With PBE, we obtain for platinum lead antimonide (Pt6PbSb) (space group No. 123) (-0.75% uniaxial strain parallel to [110]) a lattice constant a of 4.107 angstrom, a lattice parameter c of 8.197 angstrom, a density of 18.01 g/cm^3, an average nearest-neighbor distance of 2.867 angstrom, a shortest Pt–X distance (X in the first shell) of 2.860 angstrom and a longest Pt–neighbour distance in the first coordination sphere of 2.943 angstrom. With PBEsol, we obtain for CrSi2-type tantalum digermanide ((0001) plane strained biaxially by +1.5%) a lattice constant a of 5.018 angstrom, a lattice parameter c of 6.705 angstrom, a density of 11.12 g/cm^3, an average nearest-neighbor distance of 2.658 angstrom, a shortest Ge–X distance (X in the first shell) of 2.652 angstrom and a longest Ge–neighbour distance in the first coordination sphere of 2.918 angstrom. As measured, unstrained TaGe2 (CrSi2 type, P6222) has a density of 11.392 g/cm³ (X-ray density). As measured, unstrained TaGe2 (hexagonal, P6222) has a = 4.95, c = 6.74 Å. With r2SCAN+D3(BJ), we obtain for B2NP (space group No. 38) a lattice constant a of 7.052 angstrom, a lattice constant b of 2.831 angstrom, a lattice parameter c of 15.06 angstrom, a density of 2.207 g/cm^3, an average nearest-neighbor distance of 1.577 angstrom and a shortest N–X distance (X in the first shell) of 1.412 angstrom. Calculations on lutetium vanadium boride (LuVB4) (space group No. 55) with PBE yield a lattice constant a of 5.952 angstrom, a lattice constant b of 11.52 angstrom and a lattice parameter c of 3.386 angstrom. Calculations on Sr2HfTiO6 (space group P4/mmm) (at 6 GPa) with PBEsol yield a lattice constant a of 5.586 angstrom, a lattice parameter c of 3.981 angstrom, a density of 6.652 g/cm^3 and an average nearest-neighbor distance of 2.115 angstrom. Calculations on ferberite (FeWO4) (space group P2/c) with PBEsol yield a lattice constant a of 4.647 angstrom, a lattice constant b of 5.660 angstrom, a lattice parameter c of 4.931 angstrom, a density of 7.777 g/cm^3, an average nearest-neighbor distance of 1.896 angstrom and a ∠(a, c) of the conventional cell of 90.42 deg. In the lab, it shows a = 4.742, b = 5.716, c = 4.971 Å (single crystal, 300 K, single-crystal XRD, on the paper's own axes) and a density of 7.5 g/cm³ (ferberite, natural mineral). Calculations on L12 FePd3 (space group No. 221) with PBE yield a lattice constant a of 3.888 angstrom, a density of 10.60 g/cm^3, an average nearest-neighbor distance of 2.749 angstrom, a shortest Fe–X distance (X in the first shell) of 2.749 angstrom and a longest Fe–neighbour distance in the first coordination sphere of 2.749 angstrom. Experiment gives FePd3 (Pm-3m) a = 3.854 Å (AuCu3 type, 296 K, partially ordered, 12% Pd on Fe sites, X-ray powder diffraction). With rev-vdW-DF2, we obtain for tungsten molybdenum sulfide (WMoS4) (space group No. 187) (4.5 GPa) a lattice constant a of 3.133 angstrom, a lattice parameter c of 11.79 angstrom, a density of 6.758 g/cm^3, an average nearest-neighbor distance of 2.400 angstrom and a ⟨d⟩ from the S site to its 3 NNs of 2.400 angstrom. With PBE+D3(BJ), we obtain for chromium(VI) oxide (space group No. 40) (+0.75% uniaxial strain parallel to [001]) a lattice constant a of 5.748 angstrom, a lattice constant b of 8.447 angstrom, a lattice parameter c of 4.818 angstrom, a density of 2.839 g/cm^3, an average nearest-neighbor distance of 1.626 angstrom and a shortest O–X distance (X in the first shell) of 1.581 angstrom. In experiments on CrO3 (Ama2), a = 5.743, b = 8.557, c = 4.789 Å (diffraction, on the paper's own axes). In experiments on unstrained CrO3 (Ama2), the density is 2.8 g/cm³. With PBE, we obtain for Ba2ZrTiO6 (space group P4/mmm) (+2% biaxial strain in the (110) plane) a lattice constant a of 4.170 angstrom, a lattice parameter c of 8.400 angstrom, a density of 5.798 g/cm^3, an average nearest-neighbor distance of 2.220 angstrom, a shortest Zr–X distance (X in the first shell) of 2.085 angstrom and a longest Zr–neighbour distance in the first coordination sphere of 2.202 angstrom. Calculations on lithium aluminum tin oxide (LiAlSn2O6) (space group No. 146) with PBEsol yield a lattice constant a of 5.195 angstrom, a lattice parameter c of 13.61 angstrom, a density of 5.752 g/cm^3, an average nearest-neighbor distance of 1.967 angstrom, a shortest Li–X distance (X in the first shell) of 2.027 angstrom and a longest Li–neighbour distance in the first coordination sphere of 2.027 angstrom. With r²SCAN, we obtain for SnGe3Si2N8 (space group No. 6) a lattice constant a of 7.935 angstrom, a lattice constant b of 3.076 angstrom, a lattice parameter c of 8.065 angstrom, a density of 4.878 g/cm^3, an average nearest-neighbor distance of 1.795 angstrom and a ∠(a, c) of the conventional cell of 119.2 deg.